Simulation summary

With MACE-MPA-0 (machine-learned potential), we obtain for ordered Cd₀.₄Mg₀.₆S₀.₆Se₀.₄ (R3m, no. 160) a Voigt–Reuss–Hill shear modulus of 16.14 GPa, a Young's modulus E in the Hill approximation of 43.58 GPa, a C11 of 72.61 GPa, a C12 of 42.30 GPa, a C13 of 31.57 GPa and a C33 of 80.30 GPa.
Calculations on ordered In₀.₅Sc₀.₅N (P4/mmm, no. 123) with revPBE yield a Voigt–Reuss–Hill shear modulus of 108.2 GPa, a Young's modulus E in the Hill approximation of 266.1 GPa, a C11 of 337.0 GPa, a C12 of 56.08 GPa and a C13 of 111.3 GPa.
With SevenNet-l3i5 (machine-learned potential), we obtain for PtAuIn2Ge2 (R-3m) a Voigt–Reuss–Hill shear modulus of 10.28 GPa, a Young's modulus E in the Hill approximation of 29.28 GPa, a C11 of 86.83 GPa, a C12 of 61.47 GPa, a C13 of 55.75 GPa and a C33 of 68.98 GPa.
Calculations on Al₈Co₂CdCa (Cmmm, no. 65) with MACE-MPA-0 (machine-learned potential) yield a Voigt–Reuss–Hill shear modulus of 36.38 GPa and a Young's modulus E in the Hill approximation of 93.97 GPa.
With SevenNet-l3i5 (machine-learned potential), we obtain for Al₂VGe (P4/mmm, no. 123) a Voigt–Reuss–Hill shear modulus of 22.05 GPa, a Young's modulus E in the Hill approximation of 62.17 GPa, a C11 of 144.0 GPa, a C12 of 93.37 GPa, a C13 of 104.7 GPa and a C33 of 142.8 GPa.
With GGA-PBEsol, we obtain for beta-SbO₂ a Voigt–Reuss–Hill shear modulus of 63.23 GPa, a Young's modulus E in the Hill approximation of 154.4 GPa, a polycrystalline Poisson's ratio ν (Hill average) of 0.221, a speed of sound (longitudinal, polycrystalline) of 5.155 km s⁻¹ and a polycrystalline transverse sound velocity of 3.084 km s⁻¹.
Calculations on 2H-WTe₂ with rev-vdW-DF2 yield a Voigt–Reuss–Hill shear modulus of 30.51 GPa, a Young's modulus E in the Hill approximation of 71.95 GPa, a C11 of 130.6 GPa, a C12 of 25.44 GPa and a C13 of 9.56 GPa. Experiment gives WTe2 (Pmn21) a Young's modulus of 149.1 GPa (monolayer).
With BLYP, we obtain for InF3 (Pm-3m) (on the lattice of ScF3) a Voigt–Reuss–Hill shear modulus of 32.16 GPa, a Young's modulus E in the Hill approximation of 89.39 GPa, a C11 of 329.5 GPa, a C12 of 38.19 GPa and a C44 of 2.70 GPa.
Calculations on NbTa₂Si₆ (C222, no. 21) with MACE-MPA-0 (machine-learned potential) yield a Voigt–Reuss–Hill shear modulus of 154.3 GPa and a Young's modulus E in the Hill approximation of 383.1 GPa.
Calculations on PtCoFe₂ (Immm, no. 71) with PET-OMat-S (machine-learned potential) yield a Voigt–Reuss–Hill shear modulus of 56.58 GPa, a Young's modulus E in the Hill approximation of 153.4 GPa, a polycrystalline Poisson's ratio ν (Hill average) of 0.356, a speed of sound (longitudinal, polycrystalline) of 4.605 km s⁻¹, a polycrystalline transverse sound velocity of 2.180 km s⁻¹ and a Debye characteristic temperature from elastic data of 312.6 K.
Calculations on HgMg₂Ba₃B₃O₉F₃ (R3, no. 146) with SevenNet-0 (machine-learned potential) yield a Voigt–Reuss–Hill shear modulus of 18.91 GPa, a Young's modulus E in the Hill approximation of 52.06 GPa, a C11 of 100.6 GPa, a C12 of 68.12 GPa, a C13 of 45.85 GPa and a C33 of 112.0 GPa.
Calculations on TaN (P6₃/mmc, no. 194) with MACE-MPA-0 (machine-learned potential) yield a Voigt–Reuss–Hill shear modulus of 168.2 GPa, a Young's modulus E in the Hill approximation of 433.0 GPa, a C11 of 676.5 GPa, a C12 of 291.3 GPa, a C13 of 182.7 GPa and a C33 of 472.5 GPa. When TaN (hexagonal) is measured, the Young's modulus is 590 GPa.
With rigid-ion Morse (force field), we obtain for ordered Mg₀.₅Zn₀.₅SnO₃ (R3, no. 146) a Voigt–Reuss–Hill shear modulus of 64.34 GPa, a Young's modulus E in the Hill approximation of 168.8 GPa, a C11 of 288.3 GPa, a C12 of 115.1 GPa, a C13 of 81.45 GPa and a C33 of 228.0 GPa.
Calculations on ordered InP₀.₂Sb₀.₈ (R3m, no. 160) with PET-OMAD-S (machine-learned potential) yield a Voigt–Reuss–Hill shear modulus of 20.35 GPa, a Young's modulus E in the Hill approximation of 52.90 GPa, a C11 of 74.44 GPa, a C12 of 28.58 GPa, a C13 of 27.11 GPa and a C33 of 82.51 GPa.
With PET-OMat-S (machine-learned potential), we obtain for Rb₂Mg₂SbBi (P4mm, no. 99) a Voigt–Reuss–Hill shear modulus of 11.96 GPa, a Young's modulus E in the Hill approximation of 29.50 GPa, a C11 of 42.77 GPa, a C12 of 8.84 GPa, a C13 of 10.61 GPa and a C33 of 24.61 GPa.
With SevenNet-0 (machine-learned potential), we obtain for GdMn2AlAs (I4mm) a Voigt–Reuss–Hill shear modulus of 24.32 GPa, a Young's modulus E in the Hill approximation of 66.82 GPa, a C11 of 104.1 GPa, a C12 of 97.09 GPa, a C13 of 65.49 GPa and a C33 of 130.8 GPa.
With SevenNet-0 (machine-learned potential), we obtain for GeHfO4 (Cmmm) a Voigt–Reuss–Hill shear modulus of 106.2 GPa, a Young's modulus E in the Hill approximation of 271.9 GPa, a polycrystalline Poisson's ratio ν (Hill average) of 0.281, a speed of sound (longitudinal, polycrystalline) of 6.686 km s⁻¹, a polycrystalline transverse sound velocity of 3.693 km s⁻¹ and a Debye characteristic temperature from elastic data of 547.5 K.
Calculations on VZrCo₆Ge₅ (P6̄m2, no. 187) with PET-OMat-S (machine-learned potential) yield a Voigt–Reuss–Hill shear modulus of 86.56 GPa, a Young's modulus E in the Hill approximation of 223.2 GPa, a C11 of 285.2 GPa, a C12 of 110.1 GPa, a C13 of 103.3 GPa and a C33 of 398.9 GPa.
Calculations on ordered AlP₀.₆₂₅As₀.₃₇₅ (Pm, no. 6) with SevenNet-0+D3(BJ) (machine-learned potential) yield a Voigt–Reuss–Hill shear modulus of 31.52 GPa and a Young's modulus E in the Hill approximation of 84.54 GPa.
Calculations on CaMgZn4As4 (P2/m) with GGA-PBEsol yield a Voigt–Reuss–Hill shear modulus of 33.79 GPa and a Young's modulus E in the Hill approximation of 86.58 GPa.
With r2SCAN meta-GGA, we obtain for BaCd2P2 (P-3m1) a Voigt–Reuss–Hill shear modulus of 34.86 GPa, a Young's modulus E in the Hill approximation of 86.64 GPa, a C11 of 108.2 GPa, a C12 of 31.10 GPa and a C13 of 31.70 GPa.
Calculations on elpasolite LaNaCs₂Cl₆ (Fm3̄m, no. 225) with PET-MAD-S 1.6 (machine-learned potential) yield a Voigt–Reuss–Hill shear modulus of 10.31 GPa, a Young's modulus E in the Hill approximation of 26.31 GPa, a C11 of 40.56 GPa, a C12 of 9.06 GPa, a C44 of 7.72 GPa and a polycrystalline Poisson's ratio ν (Hill average) of 0.276.
Calculations on InTiO₃ (R3c, no. 161) with SevenNet-l3i5 (machine-learned potential) yield a Voigt–Reuss–Hill shear modulus of 39.60 GPa, a Young's modulus E in the Hill approximation of 99.42 GPa, a C11 of 118.3 GPa, a C12 of 33.36 GPa, a C13 of 44.54 GPa and a C33 of 130.4 GPa.
Calculations on Ca2RuH6 (Fm-3m) with GGA-PBEsol yield a Voigt–Reuss–Hill shear modulus of 43.96 GPa, a Young's modulus E in the Hill approximation of 106.5 GPa, a C11 of 129.9 GPa, a C12 of 27.30 GPa and a C44 of 39.65 GPa.
Calculations on ordered Mg₀.₅Zn₀.₅S₀.₇₅Se₀.₂₅ (P3m1, no. 156) (at the lattice parameters of Cd₂Zn₂S₃Se) with SevenNet-l3i5 (machine-learned potential) yield a Voigt–Reuss–Hill shear modulus of 21.09 GPa, a Young's modulus E in the Hill approximation of 54.51 GPa, a C11 of 72.09 GPa, a C12 of 30.97 GPa, a C13 of 24.59 GPa and a C33 of 90.34 GPa.
Calculations on InAgKCsCl₆ (P4/nmm, no. 129) with PET-OMat-S (machine-learned potential) yield a Voigt–Reuss–Hill shear modulus of 7.00 GPa, a Young's modulus E in the Hill approximation of 18.73 GPa, a highest zone-center phonon frequency of the computed cell of 292.0 cm^-1, an energy relative to the F4̄3m ordering of 34.04 meV/atom, a polycrystalline Poisson's ratio ν (Hill average) of 0.337 and a speed of sound (longitudinal, polycrystalline) of 2.938 km s⁻¹.
With PET-MAD-S 1.6 (machine-learned potential), we obtain for ordered Si₀.₁₂₅Ge₀.₈₇₅ (P4̄3m, no. 215) a Voigt–Reuss–Hill shear modulus of 39.53 GPa, a Young's modulus E in the Hill approximation of 98.63 GPa, a C11 of 103.8 GPa, a C12 of 45.81 GPa, a C44 of 48.64 GPa and a polycrystalline Poisson's ratio ν (Hill average) of 0.248.
With PET-OMat-S (machine-learned potential), we obtain for GaAs (P6₃/mmc, no. 194) a Voigt–Reuss–Hill shear modulus of 11.59 GPa, a Young's modulus E in the Hill approximation of 33.04 GPa and an energy difference ΔE with respect to the zincblende phase of 332.2 meV/atom. As measured, GaAs (F-43m) has a shear modulus of 46.6 GPa and a Young's modulus of 116 GPa.
Calculations on B₆N₅P (R3, no. 146) with PET-OMat-S (machine-learned potential) yield a Voigt–Reuss–Hill shear modulus of 294.9 GPa, a Young's modulus E in the Hill approximation of 666.7 GPa, a C11 of 737.5 GPa, a C12 of 132.2 GPa, a C13 of 43.20 GPa and a C33 of 794.6 GPa.
With SevenNet-l3i5 (machine-learned potential), we obtain for Ag₂BaO₂ (P3̄m1, no. 164) a Voigt–Reuss–Hill shear modulus of 18.37 GPa, a Young's modulus E in the Hill approximation of 50.81 GPa, a C11 of 97.19 GPa, a C12 of 52.60 GPa, a C13 of 65.19 GPa and a C33 of 93.53 GPa.
Calculations on Ti₃NbSi₄ (Pmmm, no. 47) with PET-OMat-S (machine-learned potential) yield a Voigt–Reuss–Hill shear modulus of 54.84 GPa, a Young's modulus E in the Hill approximation of 145.3 GPa, a polycrystalline Poisson's ratio ν (Hill average) of 0.325, a speed of sound (longitudinal, polycrystalline) of 6.636 km s⁻¹, a polycrystalline transverse sound velocity of 3.378 km s⁻¹ and a Debye characteristic temperature from elastic data of 456.3 K.
With AM05, we obtain for NaCl-type SnSe a Voigt–Reuss–Hill shear modulus of 32.39 GPa, a Young's modulus E in the Hill approximation of 80.92 GPa, a C11 of 141.2 GPa, a C12 of 9.97 GPa, a C44 of 19.33 GPa and a polycrystalline Poisson's ratio ν (Hill average) of 0.249. Experimentally, SnSe (Pnma) has a shear modulus of 9.7 GPa (ultrasonic pulse echo) and a Poisson's ratio of 0.37 (ultrasonic pulse echo). Experimentally, SnSe (α, Pnma) has a Young's modulus of 39 GPa.